DFT results

1. LuSc₃Sb₄ (space group Pm3̄m, no. 221): r²SCAN density ρ 6.30 g/cc, energy relative to competing phases 11 meV atom⁻¹, E_coh 4.44 eV per atom, total density of states (TDOS) at EF 0.14 per eV per atom
2. CdBe₃Se₄ (space group Pna2₁, no. 33): HSE theoretical bandgap energy 3.72 eV
3. B₂O₃-I: G0W0 from r2SCAN minimum direct band gap Eg (G0W0 on r2SCAN) 10.56 eV, energy difference between the lowest direct and fundamental quasiparticle gaps (G₀W₀, r²SCAN starting point) 0.27 eV
4. SiC (space group Pbca, no. 61): HSE mean atomic volume 10.7 Å^3/atom; vs experimental value: SiC (R3m): volume 10.35 Å³/atom (diffraction)
5. Sb(SO₄)F₃ (space group P2₁3, no. 198): r2SCAN+rVV10 conduction-band density of states effective mass 0.76 m_e, m*_DOS,h 41.06 m_e, minimum energy separation to the next conduction band for states near the CBM 0.99 eV, minimum directional electron effective mass 0.78 m_e, m*e along the heaviest axis 0.78 m_e, splitting between the spin-up and spin-down conduction band minima 0.00 eV
6. Nb4Re (space group I4/m): r²SCAN theoretical bandgap energy 0.00 eV
7. Na₃Ba₂Th₃F₁₈ (space group Cm, no. 8): DD-r2SCANH with spin-orbit coupling DD-r2SCANH minimum direct gap minus fundamental gap 0.00 eV
8. OsPd₁₂Pt₁₂Cu₇ (space group Pm3̄m, no. 221): revTPSS theoretical bandgap energy 0.00 eV
9. SrSnS₂ (space group P2₁/m, no. 11): HSE06+D3 theoretical smallest direct gap 1.89 eV, bandgap calculated with spin–orbit coupling (SOC) 1.83 eV, density ρ 4.43 g/cc, energy relative to competing phases 65 meV atom⁻¹
10. HgCd3In8Se16 (space group P-4m2): r2SCAN+rVV10 density ρ 6.11 g/cc, energy relative to competing phases 4 meV atom⁻¹, E_coh 3.14 eV per atom
11. LaCdPSe (space group P3m1, no. 156): DD-r2SCANH with spin-orbit coupling theoretical bandgap energy 2.29 eV
12. PbCr₂Sn₃O₈(PO₄)₄ (space group P1, no. 1): HSE theoretical smallest direct gap 3.62 eV, bandgap calculated with spin–orbit coupling (SOC) 3.58 eV